Calculated properties

[rVV10] SbS₂ in C2/m, No. 12: formation energy = -0.3 eV per atom
[PBEsol+SOC] CrN in I4/mmm, No. 139: DOS within ~0.4 eV of EF = 0.797 states/eV per atom, largest atomic spin magnetic moment = 2.127 μB, largest orbital moment magnitude on any atom = 0.031 μB [experiment: CrN (orthorhombic antiferromagnetic, Pnma): ordered moment 2.36 μB (for Cr, neutron diffraction)]
[mBEEF] Ba₂PtH₄ in I4/mmm, No. 139: formation energy = -0.7 eV per atom
[hybrid DFT (HSE06)] MnZn4 in Im-3m (remark: not the ground state): net spin moment = 0.0 μB per atom
[r2SCAN+D3(BJ)-ATM] Zr8LiPdAg2 in I4/mmm, +3% shear strain between [100] and [001]: DOS within ~0.4 eV of EF = 0.670 states/eV per atom, elastic strain energy = 3.492 meV atom⁻¹, shear stress component = 1.839 GPa
[DFT (PBEsol)] La4N2O3 in C2/m: bulk modulus = 93 GPa
[HSE03] ordered Al₀.₅Ga₀.₅ in P6̄m2, No. 187, on the lattice of MgGa: DOS within ~0.2 eV of EF = 0.390 states/eV per atom, ⟨vF⟩ = 16.35 10⁵ m/s
[DFT (PBEsol)] BaWAs₃ in C2/m, No. 12, at 1.5 GPa: theoretical energy gap = 0.0 eV
[DFT (PBEsol)] BaSr₂ZrSn₂O₉ in P3m1, No. 156 (remark: doubtful): orientationally averaged effective hole mass (harmonic average) = 1.140 m0
[DFT (r2SCAN)] B4P3Sb in P3m1, +1% uniaxial strain along [1-100] (remark: without LO-TO splitting): highest optical phonon frequency at Γ = 794 cm⁻¹
[DFT (PBEsol)] GaBP₂ in P4̄m2, No. 115: VRH shear modulus G = 83.78 GPa, polycrystalline Young's modulus (Hill) = 203.1 GPa, C11 = 235.2 GPa, C12 = 35.05 GPa, C13 = 72.95 GPa
[DFT (PBEsol)] ordered In₀.₇₅Al₀.₂₅As₀.₅Sb₀.₅ in P3m1, No. 156 (remark: without LO-TO splitting): highest optical phonon frequency at Γ = 329 cm⁻¹
[hybrid DFT (HSE06)] Hf₂TiNbN in P4/mmm, No. 123: atomic volume = 16 Å³/atom
[HSE06+BSE] Fr2AgBiBr6 in Fm-3m: ground-state direct-exciton binding energy = 0.444 eV, RI at 589 nm (incl. excitons) = 2.532
[hybrid DFT (HSE06)] M-YTaO4 in C2/c, +3% uniaxial strain along [100], other dimensions held: theoretical energy gap = 5.8 eV [experiment: unstrained YTaO4 (C2/c): band gap 5.0 eV (transmittance)]
[DFT (r2SCAN)] Cd3Hg2S4Te in Imm2, at 2 GPa: a-axis lattice constant = 4.248 angstrom, b = 4.254 angstrom, c-axis length = 29.31 angstrom, mass density = 6.235 g/cm^3, mean distance to the closest neighbouring atom = 2.558 angstrom, minimum first-shell coordination distance d_min of S = 2.528 angstrom
[PET-OMAD-S (machine-learned potential)] Ga₇PSb₆ in I4̄m2, No. 119: lowest Γ-point phonon frequency excluding acoustic modes (imaginary reported as negative) = 35.69 cm⁻¹, isotropic average of the lattice thermal conductivity tensor at 300 K = 13.92 W m⁻¹ K⁻¹, lattice thermal conductivity perpendicular to the c axis at 300 K = 16.05 W m⁻¹ K⁻¹, κl,avg (300 K, no isotope scattering) = 14.13 W m⁻¹ K⁻¹
[DFT (r2SCAN)] fluorite-type CoSi2 in Fm-3m: a-axis lattice constant = 5.315 angstrom, mass density = 5.092 g/cm^3, mean distance to the closest neighbouring atom = 2.301 angstrom, minimum first-shell coordination distance d_min of Co = 2.301 angstrom, maximum distance from Co to its first-shell neighbors = 2.301 angstrom [experiment: a = 5.356 Å (CaF2 structure, 298 K), density 4.95 g/cm³ (cubic)]
[HISS] rocksalt GaN in Fm3̄m, No. 225: atomic volume = 9 Å³/atom [experiment: GaN (P63mc): volume 11.52 Å³/atom (diffraction)]
[DFT (LDA)] Hf₂Nb₂C₃N in Pmmm, No. 47: DOS within ~0.2 eV of EF = 0.245 states/eV per atom
[r2SCAN+SOC] TiIrRhAl in I4̄m2, No. 119: atomic volume = 14 Å³/atom
[HSE06+D3(BJ)] CuF₃ in C2/m, No. 12, -1.6% biaxial strain in the (001) plane: atomic volume = 12 Å³/atom
[SevenNet-l3i5 (machine-learned potential)] SrMn₂Sb₂ in P3̄m1, No. 164, +2% biaxial strain in the (0001) plane (remark: not the ground state; doubtful: it relaxed to a cell whose proportions differ from the given one's by over 8%): atomic volume = 29 Å³/atom
[DFT (r2SCAN)] ordered Ba₀.₅Sr₂.₅SiO₅ in Fmm2, No. 42: atomic volume = 15 Å³/atom